[r2SCAN+rVV10] SrPb2SnTe4 (space group R-3m): formation energy = -0.8 eV per atom
[DFT-r2SCAN] La(CN2)Cl (space group P2_1/m, monoclinic): formation energy = -1.5 eV per atom
[r2SCAN+rVV10] ordered AlSb0.5As0.5 (space group P-4m2, tetragonal): formation energy = -0.4 eV per atom
[DFT-HSE06] periclase (magnesia): formation energy = -2.8 eV per atom [expt.: formation enthalpy -601.7 kJ/mol (NaCl type, 298 K)]
[DFT-r2SCAN] β-diniobium nitride (space group P-31m, trigonal): formation energy = -1.1 eV per atom [expt.: formation enthalpy -0.8832 eV/atom (298.15 K, combustion bomb calorimetry)]
[DFT-r2SCAN] Sr2TbRuO6 (space group P21/c): formation energy = -2.7 eV per atom
[DFT-r2SCAN] ordered PtSe0.25S0.75 (space group P-4m2, tetragonal): formation energy = -0.5 eV per atom
[DFT-r2SCAN] CrPt5 (space group Cmmm, orthorhombic): formation energy = -0.2 eV per atom
[DFT-r2SCAN] ReAlSi (space group I4mm, tetragonal): formation energy = -0.5 eV per atom
[DFT-r2SCAN] CrAl3 (space group I4/mmm): formation energy = -0.2 eV per atom [expt.: CrAl3 (phase not stated): formation enthalpy -12 kcal/mol (298 K)]
[HSE06+D3] Sr3La(CN2)2F5 (space group Cm, monoclinic): formation energy = -2.5 eV per atom
[r2SCAN+rVV10] KNb6Se8 (space group P-3): formation energy = -1.1 eV per atom